At the r2SCAN level, Mg2Hg (R-3m) shows a hyperbolic window width ΔE of 0.00 eV, a C* of 1, a CIELAB lightness of 95, a color coordinate a* of 0.00, a yellowness (b*) of 1 and a minimum plasma frequency over polarization directions of 6.86 eV.
At the r2SCAN level, Sc2Fe3Ga4 (Fmmm) shows a formation enthalpy of -0.37 eV/atom.
According to r2SCAN, the (101) surface of ordered ZnI2.5Cl0.5 (Pmma) (remark: may be polar) has a surface energy of 0.08 J/m^2.
According to r2SCAN+rVV10, for the best-conducting or the mean polarisation, KBa3Bi4O12 (P-42m) has a lowest plasmon excitation energy (polarization-averaged or polarized along the best-conducting direction) of 1.79 eV.
According to DD-RSH-CAM with spin-orbit coupling, Ga7AsN6 (R3) has a calculated band gap of 2.46 eV.
At the HSE06 level, InAl11O17 (P6_3/mmc) shows a calculated band gap of 4.74 eV.
According to r2SCAN, Na5Ba2Te2 (P4/nmm) (wavelength: 800, thickness: 10) has a variation of reflectance R with polarisation at 800 nm of 12 points.
At the r2SCAN level, the (10-12) surface of Hf2Mo3Si (P6_3/mmc) shows an E_vac − EF of 3.91 eV.
At the r2SCAN level, MnFeGe2 (P2_1) shows a magnetization M of 1.19 μB/atom.
At the r2SCAN level, Sc2Se3 (R-3c) shows an incompressibility of 72 GPa.
According to r2SCAN+rVV10, inverse spinel MgIn2S4 (Imma) has an atomic volume of 22.0 Å³/atom. As measured, MgIn2S4 (Fd-3m) has a volume of 21.80 Å³/atom (diffraction).
According to strained cells' stresses (r2SCAN), NaAg3NiPdO6 (R3c) (temperature: 600, bands: hse06, carriers: electrons, doping: 19) has a longitudinal modulus used as AMSET input of 182 GPa.
According to r2SCAN+U+rVV10, V3O7 (Pmm2) (remark: the magnetic order is undecided) has a largest atomic magnetic moment of 0.41 μ_B, a magnetization of 0.10 T, an absolute value of the spin polarization at EF of 100 % and an energy of the lowest non-ferromagnetic order relative to the ferromagnetic state of 0.2 meV per magnetic atom.
According to r2SCAN+rVV10, CuSi2BS6 (I-42d) has a shear modulus of 43 GPa and an elastic modulus of 105 GPa.
At the HSE06 level, Rb2Mn3Te4 (Ibam) shows a calculated min. direct gap of 2.82 eV.
According to r2SCAN, NaTlAl2(CN2)4 (P2_12_12) has a shear modulus of 36 GPa and an elastic modulus of 95 GPa.